DFT results

tetragonal Br$_{5}$CsPb$_{2}$
functional: BLYP
volume: 42 Å3/atom

antifluorite K$_{2}$Se
functional: DFT (LDA)
volume: 35 Å3/atom
lab value: volume 37.69 Å³/atom (diffraction)